According to r2SCAN, CdGeSeTe [R3m] (in the CdSnSeTe lattice) has a calculated smallest direct gap of 1.026 eV.

As measured, BiSbO4 (C2/c) at ambient pressure has a volume of 12.86 Å³/atom (293 K, diffraction). According to PBE, BiSbO4 [Cmmm] (at 4 GPa) has a volume of 14.4 Å³ per atom.

At the PW91 level, WMo3N4 [P-3m1] (+4.5% biaxial strain parallel to (0001), zero out-of-plane strain) shows a calculated band gap of 0.00 eV.

According to HSEsol, NaCl-type LaN (under +1.5% shear between [110] and [001]) has a calculated band gap of 0.72 eV.

At the MACE-MPA-0 (machine-learned potential) level, Pb2ZnSSe2 [I-4m2] shows an energy of formation of -0.45 eV per atom.

According to r2SCAN, BeTeO4 [I-4] (remark: doubtful) has a hole mass (harmonic mean over directions) of 2.402 m_e.

At the PBE level, an atomically thin sheet of GeYSbTe4 (remark: doubtful) shows an electron affinity of 5.24 eV.

According to PET-OMat-S (machine-learned potential), Fe3Pd [P-6m2] has a lowest optical phonon at the zone centre (negative if imaginary) of 105.7 cm⁻¹.

According to r2SCAN, Y3GaO6 [R3] (remark: doubtful) has a hole mass (harmonic mean over directions) of 2.748 m_e.

At the PET-OMat-S (machine-learned potential) level, PdAuSn2 [P-3m1] (+1.5% uniaxial strain along [0001]) shows an energy relative to the unstrained cell of 0.835 meV/atom and a uniaxial stress, positive in tension of 0.701 GPa.

When CdMnTe2 (alloy, F-43m) is measured, the band gap is 2.2 eV (293 K, optical absorption edge). According to HSEsol, CdMnTe2 [Cm] (remark: doubtful: the step to a band edge, which was taken from another method's bands, may not hold here) has a calculated band gap of 2.12 eV.

At the HSEsol level, Sn3Ge4Se7 [C2/m] (remark: doubtful: the step to a band edge, which was taken from another method's bands, may not hold here) shows a calculated band gap of 0.00 eV.